According to LDA, a (100)-oriented surface of Pb2Si3C5 in No. 5 (t_film = 15.0 Å) has an electron affinity of 3.44 eV.

According to PBE, the neutral Te vacancy (site 1 of 4) in a sheet of Sb4AsTe4Br (calculated in a cell of 20 atoms) (remark: doubtful) has an electron affinity of 5.06 eV.

At the PBEsol level, a (11-20)-oriented surface of ordered In0.5Ga0.5P in No. 156 (t_film = 4.0 Å) shows an electron affinity of 3.83 eV.

At the HSE06@PBE level, a (11-20)-oriented surface of ordered In0.5Ga0.5N in No. 156 (t_film = 5.0 Å) shows an electron affinity of 4.51 eV.

At the HSE06@PBE level, a (100)-oriented surface of tetragonal zirconium oxide (t_film = 5.4 Å) shows an electron affinity of 1.52 eV. In the lab, ZrO2 (phase not stated) shows an electron affinity of 2.4 eV.

At the LDA level, a (110)-oriented surface of ordered PbS0.5Se0.5 in No. 99 (t_film = 18.4 Å) shows an electron affinity of 3.95 eV.

According to HSE06@PBE, a (010)-oriented surface of ordered AlAs0.5P0.5 in No. 26 (t_film = 20.4 Å) has an electron affinity of 3.70 eV.

At the WC level, the (001) surface of Na4SnS4 in P-421c (7.0 Å film) shows an electron affinity of 3.59 eV.

At the r2SCAN+D4 level, the (001) surface of rock-salt InN in Fm-3m (18.6 Å film) shows an electron affinity of 4.28 eV. Measurements on InN (P63mc) find an electron affinity of 5.8 eV (approximate value).

According to PBEsol, a (11-20)-oriented surface of ferroelectric lithium metatantalate (t_film = 7.7 Å) has an electron affinity of 3.97 eV.

At the LDA level, a (001)-oriented surface of B1 rubidium chloride (t_film = 6.5 Å) shows an electron affinity of 1.59 eV. In experiments on RbCl (Fm-3m), the electron affinity is 0.5 eV (film, photoelectric yield with synchrotron radiation).

According to WC, a (100)-oriented surface of Cd3SeTe2 in No. 44 (t_film = 6.8 Å) has an electron affinity of 3.69 eV.

At the HSE06@PBE level, a (100)-oriented surface of monoclinic gallia (t_film = 11.9 Å) shows an electron affinity of 4.44 eV. Experimentally, the (100) surface of Ga2O3 (C2/m) has an electron affinity of 4 eV (single crystal, (100) face, photoemission spectroscopy).

At the r2SCAN+rVV10 level, a sheet of monoclinic InSe in C2/m (1 layer) shows an electron affinity of 3.64 eV. Measurements on InSe (layered, R3m) find an electron affinity of 4.45 eV (few layers).

At the PW91 level, a (100)-oriented surface of rutile titanium(IV) oxide in No. 136 (t_film = 6.9 Å) shows an electron affinity of 5.73 eV. As measured, TiO2 (rutile, P42/mnm) has an electron affinity of 3.9 eV (approximate).

According to PBE, a (100)-oriented surface of WTiO5 in No. 31 (t_film = 3.8 Å) has an electron affinity of 3.99 eV.

According to PBEsol, the (010) surface of demicheleite-(I) (BiSI) in Pnma (4.2 Å film) has an electron affinity of 4.15 eV. Experimentally, BiSI (Pnma) has an electron affinity of 4.3 eV (film, nanostructure, UPS ionisation energy minus optical gap).

According to HSE06@PBE, a (100)-oriented surface of ordered AlP0.6As0.4 in No. 44 (t_film = 4.0 Å) has an electron affinity of 3.44 eV.

According to r²SCAN, the (010) surface of Pb6S5Se in C2/m (18.9 Å film) has an electron affinity of 3.97 eV.

According to PBEsol, the (010) surface of Ge2SSe in Cm (9.6 Å film) has an electron affinity of 4.16 eV.

At the LDA level, the (110) surface of SnSiGe2 in I-42d (6.3 Å film, hydrogen-capped) shows an electron affinity of 3.07 eV.

According to PBEsol, a (11-20)-oriented surface of ZnTe (zinc telluride) in No. 181 (t_film = 7.8 Å) has an electron affinity of 3.81 eV. Measurements on ZnTe (cubic, F-43m) find an electron affinity of 3.5 eV.

According to PBEsol, a (11-20)-oriented surface of ordered Na0.5Li0.5Cl in No. 166 (t_film = 9.4 Å) has an electron affinity of 1.70 eV.

At the r2SCAN+rVV10 level, a neutral Se vacancy (site 3 of 3) in a sheet of As4S3Se3 (30-atom cell) (remark: doubtful) shows an electron affinity of 4.26 eV.

At the PBE level, the (100) surface of In2O3 in Pbcn (8.0 Å film) shows an electron affinity of 4.67 eV. Experimentally, In2O3 (Ia-3) has an electron affinity of 4.3 eV.

At the PBE+D3(BJ) level, the (11-20) surface of Zn2SSe in R3m (7.8 Å film) shows an electron affinity of 3.59 eV.

At the HSE06@PBE level, the (010) surface of monoclinic HfO2 in P21/c (10.4 Å film) shows an electron affinity of 1.59 eV. Measurements on HfO2 (phase not stated) find an electron affinity of 2.5 eV.

At the PBE+D3(BJ) level, a (10-10)-oriented surface of 4H-carborundum (5.3 Å layer with hydrogen surface passivation) shows an electron affinity of 1.69 eV.

According to vdW-DF2, a two-dimensional (2D) nanosheet of ε-molybdic oxide (layer count 1) has an electron affinity of 7.05 eV. In experiments on MoO3 (Pnma), the electron affinity is 6.4 eV.

At the PBEsol+D3(BJ) level, a (100)-oriented surface of ordered Ge0.5Si0.5O2 in No. 65 (t_film = 12.3 Å) shows an electron affinity of 5.77 eV.

According to r2SCAN+D3(BJ), a two-dimensional (2D) nanosheet of GaS (gallium monosulfide) in No. 166 (3-layer) has an electron affinity of 3.78 eV.

At the PBE+D3(BJ) level, a (10-10)-oriented surface of ordered CuIn0.5Al0.5O2 in No. 164 (t_film = 13.3 Å) shows an electron affinity of 4.39 eV.